When HfTiAu8Zn6 (Cmmm) is calculated with r²SCAN, the density of states within about 0.4 eV of the Fermi energy is 0.425 states/eV per atom and the excess enthalpy over a mechanical mixture of Cmmm TiAu4Zn3 and Cmmm HfAu4Zn3 is -1.917 meV per atom.
When the Na_{Sr} defect in Ag5Sr (#216) (site fraction 1/4) is calculated with LAK (remark: doubtful: it includes the strain energy of another functional's geometry), the substitution energy is 0.69 eV.
When LaCu2GaSn (P4/nmm) is calculated with r2SCAN+SOC, the calculated energy band gap is 0.00 eV.
When the Ag_{Al} defect (site 3 of 4) in Al9CoMoNb (#149) (site fraction 1/27) is calculated with mBEEF (remark: doubtful: it includes the strain energy of another functional's geometry), the substitution energy is 1.08 eV.
When the Y_{Ti} defect in δ′-Ti2N (site fraction 1/20) is calculated with PBEsol, the density of states within about 0.4 eV of the Fermi energy is 0.505 states/eV per atom.
We ran PBEsol on the neutral Zr_{Si} defect (14-fold site) in TiZrGeSi3 (#20) (36-atom host supercell) and found that its density of states within about 0.4 eV of the Fermi energy is 0.416 states/eV per atom.
When Ag3PTe2S2 (#7) is calculated with PBEsol (remark: doubtful: the cell and its end members may not have kept one structure), the excess enthalpy over a mechanical mixture of Pmn21 Ag3PS4 and Pmn21 Ag3PTe4 is 21.44 meV per atom.
When a (11-20) slab of Zn2BeSeTe2 (#156) (thickness t = 4.1 Å) is calculated with HSE06, the mean nearest-neighbour (NN) spacing is 2.365 Å, the separation of the film's two opposite outermost atomic planes is 2.822 Å and the minimum interatomic distance is 2.148 Å.
When the neutral V_{Pb} defect (4-fold site) in BiPb3Pt (#136) (40-atom host supercell) is calculated with PBEsol, the density of states within about 0.4 eV of the Fermi energy is 0.438 states/eV per atom.
When Ta substituting for Zr in ZrPt5Sb (P4/mmm) (1 in 4) is calculated with MACE-MPA-0 (machine-learned potential), the substitution energy is 1.40 eV.
When a two-dimensional (2D) nanosheet of Bi2OS2 (#12) (layer count 1) is calculated with TASK, the calculated energy band gap is 2.97 eV. In the lab, Bi2OS2 (P4/nmm) shows an optical gap of 0.99 eV (from a Tauc plot that assumes a direct transition, at an unstated temperature, by diffuse reflectance, on a powder).
When the In_{Cd} defect in Sn3CdPb2S6 (#2) (site fraction 1/4) is calculated with PBEsol, the cell length a is 4.092 Å, the lattice parameter b is 8.184 Å, the c-axis lattice parameter is 9.096 Å, the avg. dopant–NN distance (6 neighbors) is 2.771 Å and the volumetric strain based on volume per atom is -0.190 %.